DFT results

| crystal | space group | system | functional | theoretical direct gap Eg,dir [eV] | measured |
|---|---|---|---|---|---|
| GaAl2N3 | Imm2 | at 6 GPa | revM06 | 6.470 | GaAl2N3 (alloy, P63mc): band gap = 4.87 eV (film, optical transmittance and reflectance) |